First-principles data

1. Na2HCl in C2/m, S substituting for Cl, under +0.5% of biaxial strain in the (10-10) plane ({211} on the underlying cubic axes), 1 in 9: HSE06@PBE computed widest gap near the Fermi level 3.345 eV, computed gap between filled and empty levels 1.403 eV, net spin moment of the cell 1 μB, largest spin moment on one atom 0.401 μB
2. 2H-copper(I) gallium oxide in P63/mmc, No. 194, Ni dopant on a Cu site (Ni_Cu), 1 in 8: PBE0 computed widest gap near the Fermi level 2.406 eV, computed gap between filled and empty levels 2.406 eV, net spin moment of the cell 1 μB, largest spin moment on one atom 0.812 μB; vs experimental value: undoped CuGaO2 (delafossite): optical gap = 3.6 eV (direct absorption edge)
3. GaAl3P2As2 in Pm, No. 6: PBEsol+D3(BJ) computed widest gap near the Fermi level 1.240 eV, computed gap between filled and empty levels 1.240 eV
4. Al2PAs in P-4m2, No. 115, neutral As vacancy (V_As) (site 2 of 2), 24-atom cell: HSE06+D3(BJ) (remark: doubtful) computed widest gap near the Fermi level 1.199 eV, net spin moment of the cell 0.000 μB, largest spin moment on one atom 0.000 μB
5. GeSi2N4 in Pm, No. 6, neutral Ge vacancy (V_Ge) (site 2 of 2), 28-atom cell: DFT-LDA (remark: doubtful: the moment doesn't fit the electron count, so bands are partly filled on this k-mesh) computed widest gap near the Fermi level 2.759 eV, computed gap between filled and empty levels 0.000 eV
6. Ga2AlAs3 in P3m1, No. 156, Bi dopant on an As site (Bi_As) (next to 4 Ga), 1 in 12: HSE06@PBE computed widest gap near the Fermi level 0.752 eV, computed gap between filled and empty levels 0.752 eV
7. Li7TaO6 in R3, No. 146, N dopant on an O site (N_O) (6-fold site), 16.7% N: HSE06@PBE computed widest gap near the Fermi level 2.804 eV, computed gap between filled and empty levels 2.055 eV, net spin moment of the cell 1 μB, largest spin moment on one atom 0.262 μB
8. SiO2 in P6322, Sn substituting for Si, 1 in 12: DFT (PBEsol) computed widest gap near the Fermi level 3.975 eV, computed gap between filled and empty levels 3.975 eV; vs experimental value: undoped SiO2 (phase not stated): band gap = 9.0 eV (indirect)
9. Li2TaNbO6 in R3, No. 146, N dopant on an O site (N_O) (site 1 of 2), 1 in 24: HSE06@PBE computed widest gap near the Fermi level 2.837 eV, computed gap between filled and empty levels 2.347 eV, net spin moment of the cell 1 μB, largest spin moment on one atom 0.259 μB
10. Sb2S2BrI, atomically thin sheet: HSE06@PBE computed widest gap near the Fermi level 2.497 eV, computed gap between filled and empty levels 2.497 eV
11. MgZnO2 in C2/m, No. 12, Au dopant on a Zn site (Au_Zn) (site 2 of 2), 1 in 6: r2SCAN+rVV10 computed widest gap near the Fermi level 0.510 eV, computed gap between filled and empty levels 0.510 eV; vs experimental value: Mg0.5Zn0.5O (alloy): band gap = 4.5 eV (film)
12. Zr2PtNiSn2 in R3m, No. 160: WC computed widest gap near the Fermi level 0.697 eV, computed gap between filled and empty levels 0.697 eV
13. W2S3Se in P3m1, No. 156: HSE06@PBE computed widest gap near the Fermi level 1.321 eV, computed gap between filled and empty levels 1.321 eV
14. ilmenite-type LiAsO3 in R-3: PBE+D3(BJ) computed widest gap near the Fermi level 3.766 eV, computed gap between filled and empty levels 3.766 eV
15. SiC (carborundum) in I-4m2, No. 119, under +1% of biaxial strain in the (001) plane: DFT (PBEsol) computed widest gap near the Fermi level 1.101 eV, computed gap between filled and empty levels 1.101 eV; vs experimental value: unstrained SiC (4H, P63mc): band gap = 3.25 eV (298 K)
16. YScInN3 in P3m1, No. 156, neutral Y vacancy (V_Y), 24-atom cell: HSE06 hybrid DFT computed widest gap near the Fermi level 1.676 eV, computed gap between filled and empty levels 0.000 eV, net spin moment of the cell 2.999 μB, largest spin moment on one atom 0.314 μB
17. WSeS in P3m1: PBE+D3(BJ) computed widest gap near the Fermi level 0.809 eV, computed gap between filled and empty levels 0.809 eV; vs experimental value: WSeS (R3m): optical gap = 1.77 eV (film, 1 layer, 295 K, micro-photoluminescence peak)
18. KSbP2S7 in C2: r2SCAN+rVV10 computed widest gap near the Fermi level 2.419 eV, computed gap between filled and empty levels 2.419 eV
19. In4AlP5 in Cm, Ru substituting for In (site 4 of 4), 1 in 12: BLYP (remark: doubtful) computed widest gap near the Fermi level 0.263 eV; vs experimental value: Al0.2In0.8P (P63mc): band gap = 1.8 eV (nanostructure, 300 K, broad cathodoluminescence peak assigned to the shell)
20. Ga3AlN4 in Pm, No. 6, O dopant on a N site (O_N) (site 3 of 4), 1 in 16: DFT (PBE) computed widest gap near the Fermi level 1.973 eV, computed gap between filled and empty levels 0.000 eV; vs experimental value: Al0.25Ga0.75N (alloy, amorphous): optical gap = 4.1 eV (film, from transmission cutoff near 300 nm, UV-visible transmission)
21. Ba3Zr2O7 in I4/mmm, No. 139: r2SCAN meta-GGA computed widest gap near the Fermi level 3.725 eV, computed gap between filled and empty levels 3.725 eV
22. Zr3S2Se4 in P-3m1, No. 164, N dopant on a S site (N_S), 1 in 8: r2SCAN+D3(BJ) computed widest gap near the Fermi level 0.322 eV, computed gap between filled and empty levels 0.000 eV
23. ZnSiN2 (zinc silicon nitride) in R3m, No. 160, Al dopant on a Si site (Al_Si), under -1.6% of biaxial strain in the (0001) plane (on the ordered crystal's own axes), 1 in 7: r2SCAN meta-GGA computed widest gap near the Fermi level 1.396 eV, computed gap between filled and empty levels 0.000 eV
24. high-temperature tetragonal niobyl phosphate, As dopant on a P site (As_P), 1 in 4: PBE0@PBE computed widest gap near the Fermi level 6.034 eV, computed gap between filled and empty levels 6.034 eV
25. Mg4SnGeSi2N8 in P1, No. 1, neutral Mg on the Si site (Mg_Si) (site 2 of 2), 32-atom cell: BLYP computed widest gap near the Fermi level 2.767 eV, computed gap between filled and empty levels 0.000 eV
26. Sn2GeSiO8 in Pmmm, neutral Ge-on-Sn antisite (site 2 of 2), 24-atom cell: SCAN computed widest gap near the Fermi level 1.428 eV, computed gap between filled and empty levels 1.428 eV
27. Ga4Se3S in P3m1, neutral S vacancy, under -2.4% of biaxial strain in the (0001) plane, 32-atom cell: PBE+D3(BJ) computed widest gap near the Fermi level 0.436 eV, computed gap between filled and empty levels 0.436 eV
28. MgCd3S4 in Amm2, No. 38: HSE06@PBE computed widest gap near the Fermi level 2.367 eV, computed gap between filled and empty levels 2.367 eV
29. Ge3Si in R3m, As substituting for Si, 1 in 7: DFT-LDA computed widest gap near the Fermi level 0.441 eV, computed gap between filled and empty levels 0.000 eV
30. zinc-blende indium monophosphide in F-43m, No. 216: DFT-LDA computed widest gap near the Fermi level 0.214 eV, computed gap between filled and empty levels 0.214 eV; vs experimental value: band gap = 1.35 eV (sphalerite, at Γ)
31. W2SSe2Te in P3m1, neutral Te-on-Se antisite (site 1 of 2), 24-atom cell: HSE06@PBE computed widest gap near the Fermi level 1.006 eV, computed gap between filled and empty levels 1.006 eV
32. Al4Se3S in P3m1, No. 156, Cd dopant on an Al site (Cd_Al) (site 2 of 4), 1 in 16: HSE06 hybrid DFT computed widest gap near the Fermi level 1.332 eV, computed gap between filled and empty levels 0.000 eV, net spin moment of the cell 0.966 μB, largest spin moment on one atom 0.084 μB